* MgIn2TiO6 in R3: PBEsol cell volume per atom 11 Å³ per atom
* LiO in P-6m2: LDA cell volume per atom 8 Å³ per atom; vs measured: LiO (P63/mmc): volume = 8.47 Å³/atom (diffraction)
* orthorhombic Ta2ZrTiN4 in Cmmm: PBEsol cell volume per atom 10 Å³ per atom
* rhombohedral Mg2Pb3S5 in R-3m, uniaxially strained by -2% along [1-100]: PBEsol0 cell volume per atom 22 Å³ per atom
* cubic YAuAgAl in F-43m: WC cell volume per atom 19 Å³ per atom
* K2CdPbO4 in P2/m: r2SCAN cell volume per atom 15 Å³ per atom
* Sc2Zn4AlGa3 in C222: PET-OMat-S (machine-learned potential) cell volume per atom 17 Å³ per atom
* tetragonal YOs2Si2 in I4/mmm: optB88-vdW cell volume per atom 17 Å³ per atom
* MgWPd6 in P4/mmm: HSE06 cell volume per atom 15 Å³ per atom
* rhombohedral PtSe in R3m, +1% isotropic strain within the (0001) plane: PBEsol cell volume per atom 19 Å³ per atom
* monoclinic InPbI2Br in Cm: BLYP cell volume per atom 47 Å³ per atom
* Mg5CdTe3Se3 in Pmm2: r2SCAN cell volume per atom 24 Å³ per atom
* trigonal CdZn5S4Se2 in P3m1, 2 GPa: r2SCAN cell volume per atom 21 Å³ per atom
* trigonal CsLiCdO2 in P3m1: MACE-MPA-0 (machine-learned potential) cell volume per atom 18 Å³ per atom
* trigonal SnPtSSe3 in P3m1: rVV10 cell volume per atom 24 Å³ per atom
* cubic SrAu4Ag in F-43m: revTPSS cell volume per atom 20 Å³ per atom
* TiTa2W3N6 in P3m1: PET-OMat-S (machine-learned potential) cell volume per atom 10 Å³ per atom
* base-centered orthorhombic (BCO) NiTi, -0.5% isotropic strain within the (001) plane: LDA cell volume per atom 13 Å³ per atom; vs measured: unstrained NiTi (P21/m): volume = 13.68 Å³/atom (diffraction)
* monoclinic Sn3SeS2 in C2/m: PBEsol cell volume per atom 25 Å³ per atom
* HP-Bi2O3 in P31c, -1.6% isotropic strain within the (0001) plane: r2SCAN cell volume per atom 16 Å³ per atom; vs measured: unstrained Bi2O3 (P-421c): volume = 16.91 Å³/atom (diffraction)
* orthorhombic TiAg2 in Cmcm: MACE-MPA-0 (machine-learned potential) (remark: not the ground state) cell volume per atom 17 Å³ per atom
* tetragonal CaS2 in I4/mcm: PBEsol cell volume per atom 20 Å³ per atom
* WGeSi in P4/mmm: PBEsol cell volume per atom 14 Å³ per atom
* D019 Fe3Sn in P6_3/mmc, uniaxially strained by -1% along [1-100]: r2SCAN cell volume per atom 14 Å³ per atom; vs measured: unstrained Fe3Sn (P63/mmc): volume = 13.98 Å³/atom (diffraction)